Simulation summary

1. Ba2ZrTe4 (I4/mmm, no. 139): PBEsol (remark: doubtful) average DOS within approximately ±0.2 eV of the Fermi level 0.122 states/eV per atom
2. Na3N (P6/mmm), +3.38% shear strain between [0001] and [1-100]: PBE+D3(BJ) (remark: doubtful: the cell isn't fully relaxed) average DOS within approximately ±0.2 eV of the Fermi level 0.088 states/eV per atom, strain energy per atom 1.211 meV/atom, shear stress σ_s 0.312 GPa
3. CaF2 (Fm-3m, no. 225): LDA (remark: without LO-TO splitting) highest Γ-point phonon frequency 340 1/cm [experimental value: highest zone-centre phonon 320 cm⁻¹ (fluorite, Raman spectroscopy)]
4. GaSb, under uniaxial strain of +3% in the [111] direction, other dimensions fixed: LDA strain energy per atom 8.011 meV/atom, stress along the uniaxial loading direction (positive for tension) 3.029 GPa
5. Ta3AlC2 (P63/mmc): revTPSS (remark: doubtful: it includes the strain energy of another functional's geometry) formation energy -0.7 eV per atom
6. rock-salt VC: AM05 average DOS within approximately ±0.2 eV of the Fermi level 0.534 states/eV per atom, ⟨v_F⟩ 4.882 10⁵ m/s, polycrystalline shear modulus in the Voigt-Reuss-Hill approximation 230.9 GPa, modulus of elasticity (Hill average) 562.0 GPa, elastic stiffness coefficient c11 716.8 GPa, elastic stiffness coefficient c12 138.4 GPa [experimental value: shear modulus 157 GPa (298 K), Young's modulus 422 GPa]
7. GaAlNSb (Pmm2, no. 25): PBEsol ρ 5.290 g/cm³, mean nearest-neighbour distance 2.135 angstrom, length of lattice vector a 3.224 angstrom, cell length b 3.986 angstrom, c-axis lattice parameter 5.679 angstrom, N-site bond length averaged over the 4 nearest neighbours 1.998 angstrom
8. CrPtS4 (P2/m), -1.5% uniaxial strain along [001]: rev-vdW-DF2 average volume per atom 17 A^3/atom
9. ordered Cd0.5Zn0.5Se (P3m1, no. 156): PET-OMAD-S+D3(BJ) (machine-learned potential) elastic stiffness coefficient c44 16.35 GPa, VRH Poisson's ratio 0.359, polycrystalline longitudinal elastic wave velocity v_l 3.854 km/s, aggregate shear-wave velocity V_S 1.808 km/s, Debye temperature derived from elastic moduli 209.0 K
10. CdSe, two-dimensional crystal: rSCAN (remark: doubtful) electron affinity 4.2 eV
11. MgSn3O4 (P4mm, no. 99): HSE06@PBE calculated lowest direct band-gap energy E_dir 2.456 eV
12. Lu2Ni2In (P4/mbm, no. 127): PBEsol average DOS within approximately ±0.2 eV of the Fermi level 0.635 states/eV per atom
13. rock-salt SnSe (Fm-3m, no. 225): PET-OMat-S (machine-learned potential) average volume per atom 28 A^3/atom [experimental value: volume 27.27 Å³/atom (diffraction)]
14. ordered Mg0.4Zn0.6O (R-3m, no. 166): PBE length of lattice vector a 3.043 angstrom, c-axis lattice parameter 37.26 angstrom, ρ 5.415 g/cm³, mean nearest-neighbour distance 2.143 angstrom, shortest bond length from O to its first coordination sphere 2.121 angstrom, longest center-to-vertex distance in the O coordination polyhedron 2.172 angstrom
15. Na6BiSbO8 (P2), -4.5% biaxial strain in the (100) plane: HSE06@PBE calculated VBM–CBM gap 3.0 eV
16. Sc2Nb2Al3 (P6/mmm): PBE calculated VBM–CBM gap 0.0 eV